First-principles data

FeCrSi2 (P21, no. 4), -1.5% uniaxial strain along [100]; rSCAN; mean density of states in a window of roughly ±0.2 eV centred on EF: 0.531 states/eV per atom; spin polarisation in the vicinity of the Fermi level: -42.01 %; largest on-site spin moment: 1.258 Bohr magnetons
AuAlO3 (C2/c, no. 15); HSE06@PBE; calculated Eg (direct): 3.350 eV
ordered InP0.4As0.6 (Imm2, no. 44); GFN1-xTB (tight binding); G_VRH: 17.81 GPa; aggregate Young's modulus Y (VRH): 48.49 GPa; Poisson's ratio (Hill): 0.361; calculated Vickers hardness (empirical relation): 2.689 GPa; polycrystalline longitudinal sound velocity: 3.967 km/s; polycrystalline transverse sound velocity: 1.848 km/s
RuO4 (C2/c); r2SCAN+D3(BJ) (remark: doubtful); mean NN distance: 1.688 angstrom; shortest O–neighbor distance in the first coordination shell: 1.688 angstrom; distance from O to its farthest first-shell neighbor: 1.689 angstrom
FeMn2CSn (P4/mmm), at 8 GPa; GGA-PBE; calculated energy gap: 0.00 eV
MgS (P3m1, no. 156), +1% biaxial strain in the (0001) plane; GGA-PBE; ΔE vs. the undeformed cell: 1.441 meV/atom; average in-plane normal stress (+ tensile, − compressive): 0.990 GPa
Zr2HfTiO8 (Immm, no. 71); GGA-PBE (remark: doubtful: it includes the strain energy of another functional's geometry); formation energy: -3.29 eV per atom
2H-AgCoO2 (P63/mmc, no. 194), +0.75% biaxial strain in the (0001) plane; HSE (remark: doubtful: the step to a band edge, which was taken from another method's bands, may not hold here); calculated Eg (direct): 3.063 eV
CoNi2Al3 (P4/mmm, no. 123); PBE+rVV10L; mean density of states in a window of roughly ±0.2 eV centred on EF: 0.498 states/eV per atom
ordered Ge0.1875Si0.8125 (Cm, no. 8), +2% uniaxial strain along [100], other dimensions held; GGA-PBE; harmonic average of the effective mass of holes over crystal directions: 0.180 m_0; ΔE vs. the undeformed cell: 4.673 meV/atom; σ_uniaxial (tensile > 0): 3.464 GPa
NiAs (F-43m, no. 216); PBE+SOC (remark: doubtful); mean Fermi speed: 6.269 10⁵ m/s
ordered W0.75Mo0.25Fe2 (P3m1, no. 156); EAM (force field) (remark: without LO-TO splitting); highest phonon wavenumber at q = 0 (without LO–TO splitting): 442 1/cm
ordered Ge0.75Si0.25O2 (P2, no. 3), -1% biaxial strain in the (001) plane; PBE0@PBE; calculated Eg (direct): 5.426 eV
NbSiC2 (P-3m1, no. 164); rev-vdW-DF2 (remark: doubtful: it includes the strain energy of another functional's geometry); formation energy: 0.17 eV per atom
α-Ga2O3, +2.4% biaxial strain in the (0001) plane; GGA-PBEsol; static dielectric constant ε0: 16.9; vs measured: Ga2O3 (alpha, corundum, R-3c): static permittivity = 18.01 (film, along c, 300 K, infrared ellipsometry with LST relation)
HfSSe (P-3m1, no. 164); GW (G0W0 from PBE); calculated energy gap: 1.38 eV